Computed values

PaSbO5 (space group No. 51) / DFT-r2SCAN / calculated bandgap energy: 1.34 eV
Rh2TaGa (space group Fm-3m) / DFT-r2SCAN (remark: the magnetic order is undecided) / net spin moment: 0.15 μB per atom
BiZrO4 (space group No. 2) / r²SCAN+rVV10 / net spin moment: 0.00 μB per atom
Sr2LaSbO6 (space group No. 14), (111) face / DFT-r2SCAN / surface energy: 1.04 J/m2
CdSiN2 (space group No. 33) / a search for surface states (r²SCAN+rVV10) / calculated energy depth to which empty surface states extend into the bandgap: 0.16 eV / calculated intrusion of filled surface bands into the bulk gap: 0.31 eV / calculated energy range of the band gap covered by surface states: 0.47 eV
Y2Zn3Si (space group No. 26), (112) face / RPBE (remark: on the second side of (112), next to Si, Y and Zn) / dissociative adsorption barrier of gas-phase N2 (RPBE): 0.52 eV / RPBE energy of N2 fragments coadsorbed on neighboring sites: -1.08 eV
Sr3Ga2O6 (space group I4/mmm) / a calculation of effective masses (r²SCAN on HSE06's structure, without spin-orbit coupling) / m*_DOS,e: 0.43 m₀ / hole density-of-states effective mass: 2.26 m₀ / direction-averaged hole mass: 1.24 m₀ / minimum interband spacing to the next-higher band over near-edge electron states: 1.55 eV / lightest principal electron mass: 0.32 m₀ / electron effective mass in the heaviest direction: 0.90 m₀
CaCu4As3 (space group No. 123), (113) face / DFT-r2SCAN / surface energy: 0.60 J/m2
Gd3LuTa12O36 (space group No. 8) / DFT-r2SCAN / ΔE_f: -3.29 eV/atom
La4Sb3O4 (space group No. 38) / r²SCAN+rVV10 / bulk modulus B: 74 GPa
HfPd12Ge3 (space group No. 123) / DFT-r2SCAN / net spin moment: 0.00 μB per atom
CrRh5 (space group No. 65) / OFR2 / ρ_calc: 11.87 g/cc / DOS at the Fermi level: 1.01 per eV per atom
Ca2Sc2O5 (space group No. 12) / DFT-r2SCAN / ΔE_f: -3.52 eV/atom
Mo3Fe3C (space group No. 227) / DFT-r2SCAN / maximum atomic magnetic moment μ_max: 2.78 Bohr magnetons / magnetisation μ_0M: 1.01 T / modulus of the electron spin polarization P(E_F): 15 % / E(lowest non-FM order) − E(FM): 80 meV per magnetic atom
Ba3Sc2O6 (space group No. 139), (001) face / band alignment in G0W0 (on r²SCAN's bands) / IP (G0W0): 5.21 eV / depth of the G0W0 conduction band minimum below the vacuum level at the most stable surface: 1.38 eV
SrMg2O3 (space group P-3m1) / DFT-r2SCAN / ρ_calc: 4.38 g/cc / E_compound − E_competing phases: 205 meV atom⁻¹ / cohesive energy E_c: 5.06 eV/atom
MnPt11Ge24 (space group P2/m) / DFT-r2SCAN / ρ_calc: 10.31 g/cc / E_compound − E_competing phases: 36 meV atom⁻¹ / cohesive energy E_c: 4.70 eV/atom / DOS at the Fermi level: 0.33 per eV per atom
Ti35Al14C21P (space group No. 146), non-spin-polarized / DFT-r2SCAN / ΔE_f: -0.83 eV/atom
Ti4TaMo (space group No. 12), (010) face, slab: large / RPBE / RPBE adsorption energy of O: -3.098 eV
Y2O2(O2) (space group No. 12) / DFT-HSE06 / static relative permittivity: 11.2
CaZnOS (space group No. 186) / DD-RSH-CAM with spin-orbit coupling / calculated bandgap energy: 4.94 eV [observed: band gap 3.7 eV (experimental value quoted from Sambrook et al. 2007)]
Ga2Si2O7 (space group No. 2) / DFT-r2SCAN / V/N: 11.0 Å³/atom
KTl2CuO2 (space group Pnnm) / r²SCAN+rVV10 / ρ_calc: 6.87 g/cc / E_compound − E_competing phases: 39 meV atom⁻¹ / cohesive energy E_c: 3.43 eV/atom
Y2N (space group No. 166) / r²SCAN+D4 / modulus of elasticity in shear: 31 GPa / Young's modulus E: 83 GPa
AgPd5Se8 (space group No. 216), (100) face / DFT-r2SCAN / surface energy: 0.52 J/m2
Na2SnSi3O9 (space group No. 176) / DFT-HSE06 / calculated bandgap energy: 5.62 eV
Sm16YbZn7Sb32 (space group No. 121) / r²SCAN+rVV10 (remark: 4f moments left out; the magnetic order is undecided) / maximum atomic magnetic moment μ_max: 0.35 Bohr magnetons / magnetisation μ_0M: 0.00 T / modulus of the electron spin polarization P(E_F): 0.00 %
fcc Ir, non-spin-polarized / r²SCAN+rVV10 / calculated bandgap energy: 0.00 eV [observed: Ir (Fm-3m): band gap 0 eV (a metal, no gap)]
ZrV3O9 (space group No. 2) / r²SCAN+U (remark: the magnetic order is undecided) / net spin moment: 0.08 μB per atom
Gd7InMo12O48 (space group No. 8) / DFT-r2SCAN / ρ_calc: 4.47 g/cc / E_compound − E_competing phases: 18 meV atom⁻¹ / cohesive energy E_c: 6.05 eV/atom
Zn2SnSe4 (space group No. 82) / DFT-HSE06 / calculated bandgap energy: 1.76 eV
PbTi9O20 (space group No. 12) / DFT-r2SCAN / bulk modulus B: 174 GPa